r2SCAN gives Cu8In (space group Immm) (remark: doubtful: it includes the strain energy of another functional's geometry) an E_f of 0.0 eV/atom.
PBEsol gives rock-salt PbSe a V/N of 28 Å³ per atom. In experiments on it, the volume is 28.67 Å³/atom (298 K, diffraction).
r2SCAN predicts that the point defect Ni_Ru (site 4 of 4) in Ru2Co3 (space group P3m1) (with 25% nickel) has a lattice parameter a of 2.582 Å, a cell parameter along the c axis of 20.28 Å, an average distance from the dopant site to its 12 nearest neighbors of 2.573 Å and a per-atom volume change ΔV/V0 of -2.755 %.
r2SCAN predicts that the (101) face of Co2PtNi2Al5 (space group P4/mmm) (8.3 Å thin film) (remark: doubtful) has a work function of 4.2 eV.